Computed values

Crystal, Symmetry, System, Method, Result, measured
indium(III) oxide (In₂O₃), P-42₁c, -, r²SCAN, atomic volume 15 Å3/atom, In2O3 (R-3c): volume 12.61 Å³/atom (diffraction)
Ca₂SnTe₃, Immm, -1% uniaxial strain along [010], HSE06, calculated direct band gap 1.580 eV, -